Calculated properties

Q: What does OFR2 give for B8 AlAs?
A: The atomic volume is 18 Å³ per atom.
Experimentally, AlAs (F-43m) has a volume of 22.67 Å³/atom (diffraction).

Task: estimate the r2SCAN result for LaYNi2Au in Amm2 (1:1 superlattice).
Answer: atomic volume 20 Å³ per atom

Task: estimate the HSE06 result for MgZnPN3 in Cm (2:2 superlattice).
Answer: atomic volume 11 Å³ per atom

Q: What does PET-OMAD-S (machine-learned potential) give for MgCdZn2Se4 in Pmm2?
A: The atomic volume is 25 Å³ per atom.

Task: estimate the PBEsol result for Y3AsTe2 in P-3m1.
Answer: atomic volume 27 Å³ per atom

Q: What does r2SCAN give for Cu2AlInBr8 in C2 (2:2 superlattice)?
A: The atomic volume is 31 Å³ per atom.

Task: estimate the PET-OMAD-S (machine-learned potential) result for LiAuSe in Cmcm.
Answer: atomic volume 24 Å³ per atom

Q: What does SevenNet-0+D3(BJ) (machine-learned potential) give for YLuTa2S8 in P2/m (1:1 superlattice)?
A: The atomic volume is 22 Å³ per atom.

Task: estimate the rev-vdW-DF2 result for NbSe2 in R-3m.
Answer: atomic volume 22 Å³ per atom
When NbSe2 (P-6m2) is measured, the volume is 21.56 Å³/atom (diffraction).

Task: estimate the r2SCAN result for HfInN2 in P4/mmm (3:3 superlattice).
Answer: atomic volume 12 Å³ per atom

Q: What does SG4 give for Ag in Im-3m?
A: The atomic volume is 17 Å³ per atom.
In the lab, Ag (Fm-3m) shows a volume of 16.87 Å³/atom (diffraction).

Task: estimate the PBEsol result for Nb2NiRu in Pmma (4:4 superlattice).
Answer: atomic volume 15 Å³ per atom

Task: estimate the r2SCAN result for Ba4ZnCd in P4/mmm (1:1 superlattice).
Answer: atomic volume 46 Å³ per atom

Q: What does r2SCAN give for TiCo in Pm-3m?
A: The atomic volume is 13 Å³ per atom.

Q: What does TM give for TiSe in P-6m2?
A: The atomic volume is 17 Å³ per atom.
In the lab, TiSe (P63/mmc) shows a volume of 17.06 Å³/atom (diffraction).

Task: estimate the PBEsol+D3(BJ) result for CuHg2BSe4 in I-4.
Answer: atomic volume 21 Å³ per atom